First-principles data

As1 Ga6 P1 Sb4 in Cm by r2SCAN+D3(BJ)-ATM (remark: doubtful: it includes the strain energy of another functional's geometry) => energy relative to the composition-weighted average of Ga3Sb2As and Ga3Sb2P in their Imm2 forms 0.495 meV atom⁻¹
As1 In3 P2(11-20) surface in P3m1, d_slab = 8.5 Å by PBE+D3(BJ) => valence band maximum below the vacuum level 5.00 eV
Ba1 Ca1 F4(11-20) surface in R-3m, d_slab = 8.3 Å by PBE0@PBE => valence band maximum below the vacuum level 8.66 eV
Ag3 Au1 in P6_3/mmc by PW91 (remark: doubtful: it includes the strain energy of another functional's geometry) => ΔHf -0.04 eV atom⁻¹
Ga1 In1 Sb2(010) surface in Cm, d_slab = 5.7 Å by DFT-LDA => D(E) averaged from about 0.2 eV below to about 0.2 eV above EF 0.393 states/eV per atom
B2 RbCl(110) surface, d_slab = 16.5 Å by DFT (PBEsol) => valence band maximum below the vacuum level 5.50 eV
Mg1 Tl1 Y1(10-10) surface in P-62m, d_slab = 6.5 Å by DFT (PBE) => E_surf 1.12 J m⁻²
As1 Ga2 P1(11-20) surface in P3m1, d_slab = 4.0 Å by DFT (PBEsol) (remark: doubtful: it includes the strain energy of another functional's geometry) => E_surf 0.56 J m⁻²
Sc1 Si2 V1(100) surface in Pmn2_1, d_slab = 7.2 Å by PET-OMAD-S (machine-learned potential) => E_surf 1.75 J m⁻²
Ga1 La1 Te3 in P3m1, neutral La vacancy, supercell of 35 atoms by PBE+D3(BJ) (remark: doubtful) => net spin magnetisation per cell 0.454 μ_B, largest local magnetic moment (spin contribution) 0.104 μ_B
Al1 As4 Ga1 In2 in R3m, substitutional Hg on the Ga site, substituted fraction x = 1/4 by DFT-LDA => energy of substitution 1.20 eV
Ba2 Hf1 O12 Sc4 Zr1 in Pm by DFT (PBEsol) => electron effective mass m* 1.38 m0
Cl1 Fe2 P1 in P4mm, free-standing 2D crystal, 2L by rev-vdW-DF2 (remark: doubtful) => cleavage energy 0.46 J m⁻²
Al4PBi2Sb in P3m1, (11-20) surface, 4.3 Å film by DFT (PBE) => E_surf 0.32 J m⁻²
Br1 In1 Sb2 Se4 in C2/m by MACE-MPA-0+D3(BJ) (machine-learned potential) => ΔHf -0.50 eV atom⁻¹
Al4PSb3 in Amm2 by r2SCAN meta-GGA (remark: doubtful: it includes the strain energy of another functional's geometry) => ΔHf -0.31 eV atom⁻¹
Cd3 Mg1 O6 Zn2 in P3m1, neutral Cd-on-Mg antisite, 48-atom cell, chemical potentials of the pure elements by DFT (PBEsol) => ΔEf 3.25 eV
Hg1 S2 Zn1 in P3m1, neutral Hg vacancy, supercell of 36 atoms by DFT (PBEsol) (remark: doubtful) => net spin magnetisation per cell 0.433 μ_B, largest local magnetic moment (spin contribution) 0.036 μ_B
Mg4CdS5 in R3m, (11-20) surface, 4.1 Å film by DFT (PBE) => E_surf 0.43 J m⁻²
pyrite-type OsS2 in Pa-3 by r2SCAN meta-GGA => volume per atom 15.0 Å³/atom [experiment: volume = 14.79 Å³/atom (diffraction)]
TiMo in Cmmm, (010) surface, 13.9 Å film by DFT (PBEsol) => E_surf 2.41 J m⁻²
Ge4 Si1 Sn3 in P-43m, neutral Cu at an interstitial site, supercell of 32 atoms by DFT (PBE) => displacement d_max of the most displaced host atom 0.106 Å
Cd1 Mg2 O6 Zn3 in P3m1, substitutional F on the O site (site 5 of 6), substituted fraction x = 1/18 by DFT (PBE) => energy of substitution -1.00 eV
Ge1 Mn12 Si3 in Pm-3m by DFT (PBEsol) (remark: doubtful) => D(E) averaged from about 0.4 eV below to about 0.4 eV above EF 0.830 states/eV per atom, spin polarization near the Fermi level 73.56 %, largest local magnetic moment (spin contribution) 2.379 μ_B, energy relative to the composition-weighted average of Mn3Si and Mn3Ge in their Fm-3m forms 2.498 meV atom⁻¹